HfZrPt2 (Amm2); r2SCAN meta-GGA; unscreened plasma energy of the conduction electrons 3.92 eV; smallest principal Drude plasma energy ħω_p 3.30 eV; lowest plasmon energy 13.89 eV; plasmonic figure of merit −ε′/ε″ at 633 nm 0.08; solar absorptance of an opaque sample 43 %; luminous transmittance of a 10 nm thick film 29 %
La3Pd4Ga4 (Immm); r2SCAN meta-GGA; unscreened plasma energy of the conduction electrons 3.64 eV; smallest principal Drude plasma energy ħω_p 2.49 eV; lowest plasmon energy 11.73 eV; plasmonic figure of merit −ε′/ε″ at 633 nm 0.49; solar absorptance of an opaque sample 39 %; luminous transmittance of a 10 nm thick film 40 %
BaPb (Cmcm); r2SCAN meta-GGA; unscreened plasma energy of the conduction electrons 2.14 eV; smallest principal Drude plasma energy ħω_p 1.07 eV; lowest plasmon energy 9.40 eV; solar absorptance of an opaque sample 56 %; luminous transmittance of a 10 nm thick film 27 %; width of the hyperbolic frequency range 0.02 eV
Mg5Al2 (C2/m); r2SCAN meta-GGA; unscreened plasma energy of the conduction electrons 7.37 eV; smallest principal Drude plasma energy ħω_p 6.80 eV; lowest plasmon energy 12.26 eV; plasmonic figure of merit −ε′/ε″ at 633 nm 2.0; solar absorptance of an opaque sample 13 %; luminous transmittance of a 10 nm thick film 16 %
GaZr2Te4 (C2/m); r2SCAN+rVV10; unscreened plasma energy of the conduction electrons 2.83 eV; smallest principal Drude plasma energy ħω_p 1.90 eV; lowest plasmon energy 16.52 eV; solar absorptance of an opaque sample 61 %; luminous transmittance of a 10 nm thick film 55 %; width of the hyperbolic frequency range 0.01 eV
Zr2ZnGa2 (C2/m); r2SCAN meta-GGA; unscreened plasma energy of the conduction electrons 2.86 eV; smallest principal Drude plasma energy ħω_p 2.55 eV; lowest plasmon energy 15.67 eV; solar absorptance of an opaque sample 47 %; luminous transmittance of a 10 nm thick film 28 %; width of the hyperbolic frequency range 0.00 eV
Fe (Fd-3m); r2SCAN meta-GGA; unscreened plasma energy of the conduction electrons 5.29 eV; lowest plasmon energy 9.18 eV; plasmonic figure of merit −ε′/ε″ at 633 nm 0.29; solar absorptance of an opaque sample 39 %; luminous transmittance of a 10 nm thick film 25 %; absorptive part ε2 of the interband dielectric function averaged from 800 to 2500 nm 29; vs measured: Fe (Im-3m): plasma energy 4.09 eV (Drude fit by eye to infrared optical constants)
HfTi3C2Sb2 (P3m1); r2SCAN meta-GGA; unscreened plasma energy of the conduction electrons 4.70 eV; smallest principal Drude plasma energy ħω_p 3.55 eV; lowest plasmon energy 19.11 eV; plasmonic figure of merit −ε′/ε″ at 633 nm 0.17; solar absorptance of an opaque sample 43 %; luminous transmittance of a 10 nm thick film 30 %
Zr2MoB2 (P4/mbm); r2SCAN meta-GGA; unscreened plasma energy of the conduction electrons 4.55 eV; smallest principal Drude plasma energy ħω_p 3.87 eV; lowest plasmon energy 20.19 eV; solar absorptance of an opaque sample 43 %; luminous transmittance of a 10 nm thick film 29 %; width of the hyperbolic frequency range 0.00 eV
Rh2HfIn (I4/mmm); r2SCAN meta-GGA; unscreened plasma energy of the conduction electrons 4.74 eV; smallest principal Drude plasma energy ħω_p 2.20 eV; lowest plasmon energy 13.88 eV; solar absorptance of an opaque sample 45 %; luminous transmittance of a 10 nm thick film 26 %; width of the hyperbolic frequency range 0.00 eV
RhZn2 (Pnma); r2SCAN meta-GGA; unscreened plasma energy of the conduction electrons 4.58 eV; smallest principal Drude plasma energy ħω_p 3.40 eV; lowest plasmon energy 15.66 eV; plasmonic figure of merit −ε′/ε″ at 633 nm 0.18; solar absorptance of an opaque sample 43 %; luminous transmittance of a 10 nm thick film 26 %
NiIrO4 (I41md); r2SCAN+U; unscreened plasma energy of the conduction electrons 1.98 eV; smallest principal Drude plasma energy ħω_p 1.50 eV; lowest plasmon energy 9.59 eV; plasmonic figure of merit −ε′/ε″ at 633 nm 0.03; solar absorptance of an opaque sample 51 %; luminous transmittance of a 10 nm thick film 46 %
Li2RhIn (F-43m); r2SCAN meta-GGA; unscreened plasma energy of the conduction electrons 6.22 eV; lowest plasmon energy 5.15 eV; plasmonic figure of merit −ε′/ε″ at 633 nm 0.91; solar absorptance of an opaque sample 29 %; luminous transmittance of a 10 nm thick film 36 %; absorptive part ε2 of the interband dielectric function averaged from 800 to 2500 nm 29
Ac3SnN (Pm-3m); r2SCAN+rVV10; unscreened plasma energy of the conduction electrons 4.51 eV; lowest plasmon energy 6.75 eV; solar absorptance of an opaque sample 48 %; luminous transmittance of a 10 nm thick film 30 %; absorptive part ε2 of the interband dielectric function averaged from 800 to 2500 nm 17
Pd2Bi2Te (Cmc21); r2SCAN meta-GGA; unscreened plasma energy of the conduction electrons 3.69 eV; smallest principal Drude plasma energy ħω_p 2.56 eV; lowest plasmon energy 15.61 eV; plasmonic figure of merit −ε′/ε″ at 633 nm 0.38; solar absorptance of an opaque sample 34 %; luminous transmittance of a 10 nm thick film 20 %
La8RuRh2 (C2/m); r2SCAN meta-GGA; unscreened plasma energy of the conduction electrons 2.10 eV; smallest principal Drude plasma energy ħω_p 1.89 eV; lowest plasmon energy 10.18 eV; plasmonic figure of merit −ε′/ε″ at 633 nm 0.28; solar absorptance of an opaque sample 40 %; luminous transmittance of a 10 nm thick film 28 %
LaAuInGa2 (Imm2); r2SCAN meta-GGA; unscreened plasma energy of the conduction electrons 4.01 eV; smallest principal Drude plasma energy ħω_p 3.37 eV; lowest plasmon energy 12.42 eV; plasmonic figure of merit −ε′/ε″ at 633 nm 0.08; solar absorptance of an opaque sample 39 %; luminous transmittance of a 10 nm thick film 19 %
LaAu3Zn4 (P4/mmm); r2SCAN meta-GGA; unscreened plasma energy of the conduction electrons 5.61 eV; smallest principal Drude plasma energy ħω_p 4.65 eV; lowest plasmon energy 11.09 eV; plasmonic figure of merit −ε′/ε″ at 633 nm 1.1; solar absorptance of an opaque sample 26 %; luminous transmittance of a 10 nm thick film 32 %
La3YSc3Se8 (R-3m); r2SCAN+rVV10; unscreened plasma energy of the conduction electrons 3.43 eV; smallest principal Drude plasma energy ħω_p 3.08 eV; lowest plasmon energy 11.11 eV; solar absorptance of an opaque sample 55 %; luminous transmittance of a 10 nm thick film 83 %; width of the hyperbolic frequency range 0.00 eV
Hf2ZrPd4Si4 (Immm); r2SCAN meta-GGA; unscreened plasma energy of the conduction electrons 1.83 eV; smallest principal Drude plasma energy ħω_p 1.25 eV; lowest plasmon energy 18.55 eV; solar absorptance of an opaque sample 48 %; luminous transmittance of a 10 nm thick film 26 %; width of the hyperbolic frequency range 0.00 eV
La2Ir3CuAs4 (P-4m2); r2SCAN meta-GGA; unscreened plasma energy of the conduction electrons 3.77 eV; smallest principal Drude plasma energy ħω_p 2.61 eV; lowest plasmon energy 16.64 eV; solar absorptance of an opaque sample 48 %; luminous transmittance of a 10 nm thick film 41 %; width of the hyperbolic frequency range 0.00 eV
Ca2Ir2Al (Immm); r2SCAN meta-GGA; unscreened plasma energy of the conduction electrons 4.10 eV; smallest principal Drude plasma energy ħω_p 2.80 eV; lowest plasmon energy 6.43 eV; plasmonic figure of merit −ε′/ε″ at 633 nm 0.01; solar absorptance of an opaque sample 50 %; luminous transmittance of a 10 nm thick film 34 %
CoPd (Pmma); r2SCAN meta-GGA; unscreened plasma energy of the conduction electrons 6.39 eV; smallest principal Drude plasma energy ħω_p 6.25 eV; plasmonic figure of merit −ε′/ε″ at 633 nm 0.44; solar absorptance of an opaque sample 31 %; luminous transmittance of a 10 nm thick film 20 %; width of the hyperbolic frequency range 0.00 eV
IrSe2 (C2/m); r2SCAN meta-GGA; unscreened plasma energy of the conduction electrons 1.99 eV; smallest principal Drude plasma energy ħω_p 1.30 eV; lowest plasmon energy 22.18 eV; solar absorptance of an opaque sample 55 %; luminous transmittance of a 10 nm thick film 26 %; width of the hyperbolic frequency range 0.08 eV